Calculated properties

| formula | symmetry | case | functional | remark | computed E_gap [eV] | experimental value |
|---|---|---|---|---|---|---|
| Rb₂SrSn₂Se₄ | C2/m | (010) slab, 8.4 Å thick layer | HSE06 | - | 1.88 | - |
| Cr3Si-type Nb₃Al | - | - | HSE06 | - | 0.00 | band gap = 0 eV (a metal, no gap) |
| MgPbSSe | C2/m | - | r2SCANh | - | 1.67 | - |
| WTi2VC4 | - | (11-20) film, about 8 Å thick, with Nb for the outermost Ti | HSE06 | - | 0.00 | - |
| Ti₂TaMo₃ | - | thin (110)-oriented layer, ca. 9 Å thick, outermost titanium exchanged for tungsten | PBEsol | - | 0.00 | - |
| RuPt₃ | P4/mmm | (110) slab, 7.7 Å thick layer | r2SCAN | - | 0.00 | - |
| Pd₃Cu₇ | C2/m | (100) slab, 19.3 Å thick layer | BEEF-vdW | - | 0.00 | - |
| ordered In₀.₂₅Ga₀.₇₅As₀.₅P₀.₅ | Pmm2 | - | r2SCAN | - | 1.07 | - |
| AlIn₃NPAs₂ | Pmm2 | - | M06-SX | - | 0.19 | - |
| ScPt₄Al₃ | R3̄m | (112̄0) slab, 10.7 Å thick layer | HSE06 | - | 0.00 | - |
| BaB6 | Pm-3m | (311) surface, 6.4 Å film | PBEsol | - | 0.00 | - |
| Mg6AgGa | Fmmm | - | TASK | - | 0.00 | - |
| ordered Sr₀.₅Ca₀.₅B₂C₂ | I422 | - | evGW0@r2SCAN | - | 1.06 | - |
| Bi₃InSb₂Te₉ | Cm | ultrathin sheet, 2-layer stack | HSE06+D3(BJ) | - | 0.81 | - |
| ZnPo | F4̄3m | (110) slab, 20.0 Å thick layer | HSE06 | - | 0.98 | - |
| ordered Ta₀.₈Nb₀.₂Mo | P4/mmm | - | PBEsol | - | 0.00 | - |
| InGa₄NAs₄ | R3m | - | HISS | - | 0.21 | - |
| TiNi₃Zn₂ | P3̄m1 | (101̄0) slab, 10.6 Å thick layer | r2SCAN | - | 0.00 | - |
| IrInO4 | P2/c | (001) surface, 7.9 Å film | HISS+SOC | doubtful | 1.61 | - |
| ZrTiO4 | P21 | (001) surface, 15.3 Å film | HSE06 | - | 3.42 | bulk ZrTiO4 (alloy, Pbcn): band gap = 3.65 eV (diffuse reflectance at room temperature) |
| Tl₂SeSO₄F₂ | Pm | - | EV93 | - | 3.42 | - |
| MnFe₃Co | Imm2 | (100) slab, 4.8 Å thick layer | HSE06 | - | 0.00 | - |
| NaAlI₄ | I4̄ | - | HSE06 | - | 4.81 | - |
| In2ZrTe3 | C2/m | (010) surface, 6.4 Å film | HSE06 | - | 0.46 | - |
| Y₂SiSe | R3̄m | - | HSE06 | - | 0.00 | - |
| ScBiO₄ | P2/c | (001) slab, 10.6 Å thick layer | HSE06 | - | 2.19 | - |
| HfSn₂GeO₈ | Cmmm | - | optB86b-vdW | - | 1.94 | - |
| ordered In₀.₈Al₀.₂As₀.₆Sb₀.₄ | R3m | (112̄0) slab, 6.5 Å thick layer | HSE12 | - | 1.03 | - |
| ordered ScSe₀.₅S₀.₅ | R3m | (112̄0) slab, 9.1 Å thick layer | HSE06 | - | 0.00 | - |
| ordered Sn₀.₅Ge₀.₅Bi₂Te₄ | P2/m | - | HSEsol | - | 0.79 | - |
| alpha-WB | I4₁/amd | - | PBEsol | - | 0.00 | band gap = 0 eV (a metal, no gap) |
| Cd₃S₂Te | Fdd2 | (010) slab, 12.8 Å thick layer | HISS+SOC | - | 2.40 | - |